ZrTa2WC4 (I-4m2), (100) surface, 6.7 Å film / HSE06 / near-Fermi-level density of states (DOS, window half-width ≈ 0.2 eV): 0.213 states/eV per atom
MgIrP (Pnma), (1 0 0) surface plane, 6.4 Å film / PBEsol / work function: 4.34 eV
Ruddlesden-Popper distrontium titanate (I4/mmm), Lu incorporated on the Sr sublattice, 1 in 10 / HSE06 (remark: doubtful) / total spin magnetic moment of the cell: 0.500 Bohr magnetons / max. atomic spin moment m$_{s}$: 0.104 Bohr magnetons
Ni$_{4}$Pd$_{3}$Al (Fmmm) / PBEsol+DMFT / highest long-lived on-site d-electron moment in the paramagnetic (PM) phase: 0.364 Bohr magnetons / maximum short-time (τ = 0) d-shell moment: 1.029 Bohr magnetons / quasiparticle mass enhancement 1/Z: 2.347
ordered In$_{0.625}$Ga$_{0.375}$Se$_{0.875}$S$_{0.125}$ (P1), neutral Se self-interstitial, 32-atom cell, from the pure elements / vdW-DF3-opt1 (remark: doubtful: it includes the strain energy of another functional's geometry) / formation enthalpy: 1.82 eV
Ti$_{6}$C$_{3}$N$_{2}$ (C2/m) / r²SCAN / lattice parameter a: 5.283 Å / unit-cell parameter b: 9.117 Å / unit cell dimension c: 5.244 Å / crystallographic density D$_{x}$: 4.903 g/cm³ / nearest-neighbor distance averaged over all atoms: 2.062 Å / angle β between the conventional lattice vectors a and c: 109.6 °
ScCo2ZnGe2 (P-3m1), (11-20) surface, 7.9 Å film / PBEsol / specific surface energy: 1.76 J/m2
ordered CdS$_{0.4}$Se$_{0.2}$Te$_{0.4}$ (Cm), (0 1 0) surface plane, 8.7 Å film / LDA / conduction band minimum below the vacuum level: 4.35 eV
VAu$_{3}$ (Pm$\bar{3}$m) / PBEsol+DMFT / highest long-lived on-site d-electron moment in the paramagnetic (PM) phase: 3.338 Bohr magnetons / maximum short-time (τ = 0) d-shell moment: 3.490 Bohr magnetons
strontium diiodide (R$\bar{3}$m), 2D slab, 2 layers / r2SCAN+D3(BJ) / average electron effective mass: 0.59 mₑ
Pt$_{3}$Au$_{2}$ (R$\bar{3}$m) / EAM (force field) / B$_{0}$: 185 GPa
NiAgCu2In2 (P3m1), (11-20) surface, 8.8 Å film / PBEsol / calculated band gap E$_{g}$: 0.00 eV
Mg$_{2}$NiGa$_{3}$ (Cmcm) / PET-OMat-S (machine-learned potential) / volume: 16.5 Å3/atom
CuPbF$_{6}$ (P$\bar{1}$), Al incorporated on the Cu sublattice, 1 in 4 / HSE06 (remark: doubtful) / calculated largest eigenvalue gap in the neighborhood of the Fermi level: 1.249 eV
elemental selenium (Cmcm) / PBEsol / near-Fermi-level density of states (DOS, window half-width ≈ 0.2 eV): 0.292 states/eV per atom
Sc$_{3}$Hf$_{2}$ZrN$_{6}$ (C2/m), neutral Sc vacancy (site 1 of 2), 36-atom cell / PBEsol / near-Fermi-level density of states (DOS, window half-width ≈ 0.4 eV): 0.199 states/eV per atom
triiron aluminide (I4/mmm) / BEEF-vdW / near-Fermi-level density of states (DOS, window half-width ≈ 0.4 eV): 0.936 states/eV per atom / spin polarization near the Fermi level: -37.04 % / max. atomic spin moment m$_{s}$: 2.344 Bohr magnetons [measured: Fe3Al (Fm-3m): ordered moment 2.18 μB (for Fe)]
Sc$_{4}$Rh$_{2}$AuCu (R$\bar{3}$m) / PBEsol / near-Fermi-level density of states (DOS, window half-width ≈ 0.2 eV): 0.606 states/eV per atom / G$_{H}$: 43.27 GPa / Young's modulus (Voigt–Reuss–Hill average): 116.8 GPa / single-crystal elastic constant C11: 190.2 GPa / single-crystal elastic constant C12: 101.6 GPa / single-crystal elastic constant C13: 94.87 GPa
ordered In$_{0.125}$Al$_{0.875}$P$_{0.5}$As$_{0.5}$ (Pm), Si incorporated on the P sublattice (site 2 of 4), 1 in 16 / PET-OMAD-S (machine-learned potential) / ΔE$_{sub}$: 2.06 eV
Pd5SnSi (P4/mmm) / HSE06 / near-Fermi-level density of states (DOS, window half-width ≈ 0.4 eV): 0.157 states/eV per atom
BeCdO$_{2}$ (I$\bar{4}$2d), (1 1 0) surface plane, 6.5 Å film / PBEsol / VBM depth below vacuum: 5.95 eV
Cs$_{2}$K$_{2}$HgSb$_{2}$ (R$\bar{3}$m) / r²SCAN / directional harmonic mean hole mass ⟨1/m$_{h}$*⟩⁻¹: 1.265 mₑ
Sn2SiGe3Se12 (P1) / HSE06 / mean Si–neighbor distance (4 nearest neighbors): 2.280 Å
Ba2Hg (I4/mmm), In substituting for Hg, 1 in 9 / N12 / near-Fermi-level density of states (DOS, window half-width ≈ 0.4 eV): 0.980 states/eV per atom